Computed values

When Mo₂Co₂Al (space group Immm) is calculated with r2SCAN, the density is 8.435 g/cm^3, the mean distance to the closest neighbouring atom is 2.361 Å, the a-axis length is 3.886 Å, the b-axis lattice constant is 4.837 Å, the lattice parameter c is 7.054 Å and the average distance from the Mo site to its 11 nearest neighbors is 2.700 Å. When niobium(IV) oxide (space group P6₃/mmc) is calculated with rev-vdW-DF2, the formation enthalpy is -2.45 eV/atom. When NbO2 (I41/a) is measured, the formation enthalpy is -796 kJ/mol (298 K, thermochemical tables). When Mn₃Fe₃PtCo (space group P4mm) (biaxial ε_∥ = +1.5%, (001) plane) is calculated with SevenNet-l3i5 (machine-learned potential), the volume per atom is 11.9 Å³ per atom. We ran rSCAN on Ba₃SrGe₂O₆ (space group P3̄m1) (biaxial ε_∥ = +2%, (101̄0) plane) and found that its harmonic mean of the directional hole effective masses is 0.975 m_e. When NiAs-type barium monoxide is calculated with TASK, the E_onset (α = 10 μm⁻¹) is 5.270 eV, the reflectivity at 589 nm is 10.06 %, the optical constant n at 589 nm is 1.929, the optical constant k at λ = 589 nm is 0.000, the optical constant n at 193 nm is 2.290 and the optical constant k at λ = 193 nm is 0.590. As measured, BaO (Fm-3m) has a refractive index of 1.98 (at 589.3 nm, 293 K). We ran HSE06 on Rb₂CuMnCl₆ (space group P3̄m1) (remark: doubtful) and found that its net spin moment is 0.40 μB/atom. We ran PBEsol on Co₇Al (space group Fm3̄m) (biaxial ε_∥ = +1.6%, (001) plane) and found that its volume per atom is 10.8 Å³ per atom. We ran PET-OMat-S (machine-learned potential) on LaSc₃As₄ (space group Cmmm) and found that its lowest ω_opt(Γ) (< 0 if imaginary) is 84.71 1/cm. We ran LDA on Ni5Cu (space group P-6m2) (-0.75% biaxial strain in the (0001) plane) and found that its volume per atom is 10.1 Å³ per atom. When AgH₄C₂N₃Te₂ (space group P2₁/c) is calculated with r2SCAN+D3(BJ), the lowest ω_opt(Γ) (< 0 if imaginary) is 20.64 1/cm, the mean high-frequency relative permittivity is 4.325 and the n_∞ (orientational average) is 2.080. We ran HSE06@PBE on KLaZrSnO6 (space group I-4) (+1% biaxial strain in the (110) plane) and found that its calculated minimum direct band gap is 5.795 eV. We ran optB86b-vdW on MgZnSe₂ (space group I4̄2d) and found that its formation enthalpy is -0.97 eV/atom. We ran r2SCAN on Fe₂InS₂ (space group I4/mmm) and found that its DOS near E_F (about ±0.2 eV) is 0.322 states/eV per atom. We ran PBEsol on CoHgF₂ (space group R3̄m) (parallel spin configuration) and found that its volume per atom is 14.9 Å³ per atom. When perovskite potassium trifluorozincate (space group Pm3̄m) (biaxial ε_∥ = -1.2%, (110) plane) is calculated with r2SCAN (remark: doubtful), the harmonic mean of the directional hole effective masses is 1.149 m_e. When AgPAsN (space group C2) (C2 ordered phase, 50% dissimilar pairs) is calculated with rMS-RPBEl (remark: doubtful: it includes the strain energy of another functional's geometry), the E − E(I212121 ordering) is 88.75 meV per atom. We ran rVV10 on hexagonal ditungsten trinitride (+3.6% axial strain in the [0001] direction) and found that its volume per atom is 11.9 Å³ per atom. We ran TASK on InAlAs₂ (space group P3m1) (under biaxial strain of -3% in the (112̄0) plane, other dimensions fixed) and found that its calculated E_gap is 1.95 eV. We ran PBEsol on MnFe₃Si₄ (space group R3) (under biaxial strain of +1.6% in the (0001) plane, other dimensions fixed) (remark: doubtful) and found that its total energy per atom referenced to zero strain is 9.350 meV per atom. We ran r2SCAN on Sc₃In (space group Pm3̄m) and found that its DOS near E_F (about ±0.2 eV) is 1.851 states/eV per atom, its mean Fermi velocity ⟨v_F⟩ is 1.885 10⁵ m/s, its Voigt–Reuss–Hill shear modulus is 33.24 GPa, its VRH Young's modulus is 85.02 GPa, its second-order elastic constant C11 is 94.05 GPa and its second-order elastic constant C12 is 49.11 GPa. When Ni₃Pt₄Cu (space group P4/mmm) (under 2.5 GPa) is calculated with PBEsol, the net spin moment is 0.40 μB/atom. We ran r2SCAN on PbSn₂HgSe₄ (space group Cmmm) and found that its volume per atom is 26.8 Å³ per atom. We ran r2SCAN+rVV10 on Nb₃Cr₂Mo₃ (space group Immm) and found that its DOS near E_F (about ±0.2 eV) is 0.537 states/eV per atom. We ran SevenNet-0 (machine-learned potential) on Sc₃Ru₄Sb (space group R3̄m) and found that its second-order elastic constant C44 is 51.75 GPa, its Voigt-Reuss-Hill Poisson ratio ν_VRH is 0.359, its longitudinal sound speed in the polycrystalline material is 5.289 km s⁻¹, its polycrystalline transverse sound velocity is 2.479 km s⁻¹ and its Debye temperature from elastic constants is 327.0 K. When Zr4MoIr3 (space group I4/mmm) is calculated with PET-OMat-S (machine-learned potential), the bulk modulus K is 183 GPa. We ran PBEsol on Co4Fe (space group R-3m) and found that its net spin moment is 1.77 μB/atom. In experiments on Fe0.2Co0.8 (alloy), the saturation moment per atom is 1.95 μB. We ran PET-MAD-S 1.6 (machine-learned potential) on Sr₂Cu₃GaSn₄ (space group P4̄m2) and found that its formation enthalpy is -0.39 eV/atom. When Pd₉AgBi₂ (space group P4/mmm) is calculated with r2SCAN, the a-axis length is 4.056 Å, the lattice parameter c is 12.12 Å, the density is 12.36 g/cm^3, the mean distance to the closest neighbouring atom is 2.825 Å, the min. Bi–1NN distance is 2.817 Å and the distance from bismuth to the furthest atom in its first coordination sphere is 2.959 Å. We ran HSE06+D3 on Ga₂AlB₃N₆ (space group P6̄2m) and found that its volume per atom is 13.3 Å³ per atom. We ran optB88-vdW on ZrCr₂SiC₄ (space group P3m1) and found that its DOS near E_F (about ±0.2 eV) is 0.493 states/eV per atom. We ran PBEsol on BaSCl (space group C2/m) and found that its effective mass of electrons is 0.83 m_e. When RhAgP₂O₈ (space group C2/m) is calculated with r2SCAN, the a-axis length is 7.968 Å, the b-axis lattice constant is 5.208 Å, the lattice parameter c is 6.947 Å, the density is 4.623 g/cm^3, the mean distance to the closest neighbouring atom is 1.613 Å and the lattice angle β of the conventional cell is 93.11 °.